With optB86b-vdW, we obtain for Ge substituting for C (site 3 of 8) in 24R-SiC [R3m] (3.12% Ge) a calculated gap between filled and empty levels of 0.137 eV. With r2SCAN+D3(BJ), we obtain for neutral hydrogen in an interstitial position (H<sub>i</sub>) in In<sub>3</sub>Ga<sub>4</sub>AlAs<sub>8</sub> [Amm2, orthorhombic] (32-atom cell, from the pure elements) (remark: doubtful: it includes the strain energy of another functional's geometry) a formation energy of 1.64 eV. Calculations on the (10-10) surface of Hf6ZrTi2 [P6/mmm] (8.4 Å film) with HSEsol yield a calculated band gap of 0.00 eV. With PET-MAD-S 1.6 (machine-learned potential), we obtain for Ta<sub>4</sub>SnC<sub>2</sub>As [P-6m2, hexagonal] a lowest optical phonon at the zone centre (negative if imaginary) of 60.56 cm⁻¹. Calculations on the (100) surface of RuCo2CuAl4 [I4/mmm] (3.9 Å film) with r2SCAN meta-GGA yield a surface energy of 2.00 J/m2. Calculations on a (100)-oriented surface of In<sub>3</sub>PAs<sub>2</sub> [Imm2, orthorhombic] (4.3 Å film) with WC yield an electron affinity of 3.46 eV. Calculations on a (110)-oriented surface of Pt<sub>8</sub>Ga [I4/mmm, tetragonal] (11.7 Å film) with DFT (PBEsol) yield a density of states within about 0.2 eV of the Fermi level of 1.067 states/eV per atom. With DFT-LDA, we obtain for a silicon dopant on a gallium site (Si<sub>Ga</sub>) in Ti<sub>5</sub>Ga<sub>2</sub>C<sub>3</sub> [R-3m, rhombohedral] (1 in 8) a density of states within about 0.4 eV of the Fermi level of 0.332 states/eV per atom. Calculations on a tin dopant on an antimony site (Sn<sub>Sb</sub>) in half-Heusler MgPdSb [F-43m, cubic] (12.5% Sn) with BLYP yield a density of states within about 0.4 eV of the Fermi level of 0.379 states/eV per atom. Calculations on a (100)-oriented surface of La<sub>3</sub>Fe<sub>2</sub>N<sub>3</sub>P<sub>2</sub> [I4/mmm, tetragonal] (7.5 Å film) with DFT-LDA yield a calculated band gap of 0.00 eV. With PET-OMat-S (machine-learned potential), we obtain for a mercury dopant on a sodium site (Hg<sub>Na</sub>) in CsNaSe [P4/nmm, tetragonal] (1 in 8) a substitution energy of 1.73 eV. Calculations on a neutral vacant gallium site (Va<sub>Ga</sub>) (site 1 of 2) in InGaN<sub>2</sub> [Pc, monoclinic] (32-atom cell) with DFT (PBEsol) yield a net spin moment of the cell of 2.975 μB and a largest spin moment on one atom of 0.531 μB. With HSE06 hybrid DFT, we obtain for a (110) film of HfPdCu (about 7 Å thick, with Zn for the outermost Cu) a calculated band gap of 0.00 eV. Calculations on a (100)-oriented surface of Mg<sub>6</sub>CuZn [I4/mmm, tetragonal] (8.8 Å film) with PET-MAD-S 1.6 (machine-learned potential) yield a surface energy of 0.85 J/m2. Calculations on Sc<sub>8</sub>As<sub>3</sub>PSe<sub>4</sub> [R-3m, rhombohedral] with DFT-LDA yield a density of states within about 0.4 eV of the Fermi level of 0.424 states/eV per atom. Calculations on a (11-20)-oriented surface of FeCo<sub>5</sub>Pd<sub>2</sub> [P3m1, trigonal] (6.4 Å film) with DFT (PBEsol) yield a mean distance to the nearest neighbour of 2.409 Å, a distance between the film's outermost nuclei of 5.604 Å and a shortest distance between two atoms of 2.315 Å. With rVV10, we obtain for Si<sub>2</sub>SeS [C2, monoclinic] a volume of 25.1 Å³/atom. Calculations on a neutral vacant zirconium site (Va<sub>Zr</sub>) (14-fold site) in Zr<sub>5</sub>AgIn<sub>3</sub> [P6<sub>3</sub>/mcm, hexagonal] (36-atom cell, from the pure elements) with r2SCAN+SOC yield a formation energy of 2.52 eV. With r2SCAN meta-GGA, we obtain for a (100) film of CaNi2Ga2 (about 8 Å thick, with Li for the outermost Ca) a density of states within about 0.2 eV of the Fermi level of 0.527 states/eV per atom. With r2SCAN50, we obtain for a copper dopant on a vanadium site (Cu<sub>V</sub>) in α-Zn<sub>3</sub>V<sub>2</sub>O<sub>8</sub> (1 in 4) (remark: doubtful) a calculated widest gap near the Fermi level of 6.222 eV and a calculated gap between filled and empty levels of 6.222 eV. In experiments on undoped Zn3V2O8 (Cmce), the band gap is 2.96 eV (powder, UV-vis absorption edge with integrating sphere). With HSE06 hybrid DFT, we obtain for a phosphorus dopant on an oxygen site (P<sub>O</sub>) (5-fold site) in gurimite (Ba<sub>3</sub>V<sub>2</sub>O<sub>8</sub>) (3.12% P) a calculated widest gap near the Fermi level of 1.688 eV, a calculated gap between filled and empty levels of 1.688 eV, a net spin moment of the cell of 1 μB and a largest spin moment on one atom of 0.423 μB. Experimentally, undoped Ba3V2O8 (rhombohedral, R-3m) has an optical gap of 4.0 eV (fundamental absorption boundary, optical absorption). With r2SCAN+rVV10, we obtain for an iron dopant on a nickel site (Fe<sub>Ni</sub>) in Rb<sub>2</sub>Co<sub>2</sub>NiS<sub>4</sub> [Fmmm, orthorhombic] (1 in 4) (remark: doubtful: it includes the strain energy of another functional's geometry) a substitution energy of 0.25 eV. Calculations on a (100)-oriented surface of Ru<sub>4</sub>Ni<sub>3</sub> [C2/m, monoclinic] (8.5 Å film) with HSE06 hybrid DFT yield a density of states within about 0.2 eV of the Fermi level of 0.882 states/eV per atom. With HSEsol, we obtain for Hf<sub>3</sub>Zr<sub>3</sub>IrSb<sub>2</sub> [P31m, trigonal] a density of states within about 0.4 eV of the Fermi level of 0.515 states/eV per atom. With r2SCAN meta-GGA, we obtain for a (10-10)-oriented surface of SiSn [P-3m1, trigonal] (14.7 Å film, hydrogen-capped) a calculated smallest direct gap of 0.849 eV. Calculations on a (110)-oriented surface of Fr<sub>2</sub>Ni<sub>3</sub>S<sub>4</sub> [Fmmm, orthorhombic] (5.1 Å film) with DFT (PBEsol) yield an ionization energy of 3.02 eV. Calculations on a neutral Pt vacancy in Ba2PtPdGa6 [R-3m] (40-atom cell, from the pure elements) with PET-OMAD-S (machine-learned potential) yield a formation energy of 2.53 eV. With DFT (PBEsol), we obtain for a neutral Se vacancy in a sheet of AgSeO3 (20-atom cell) a density of states within about 0.4 eV of the Fermi level of 0.463 states/eV per atom. Calculations on In<sub>2</sub>GaAlAs<sub>4</sub> [Amm2, orthorhombic] with GW (G₀W₀@PBE) yield a calculated band gap of 0.78 eV. Calculations on BrCl5Rb2Ru (100) [I4mm] (14.1 Å film) with HSEsol yield a net magnetic moment of 0.22 μB/atom. Calculations on a neutral native indium interstitial (In<sub>i</sub>) in In<sub>5</sub>As<sub>2</sub>Sb<sub>3</sub> [C2/m, monoclinic] (30-atom cell, from the pure elements) with MACE-MPA-0 (machine-learned potential) yield a formation energy of 0.50 eV. With B3LYP, we obtain for Bi<sub>4</sub>Te<sub>4</sub>SO [P2/m, monoclinic] a calculated band gap of 0.98 eV.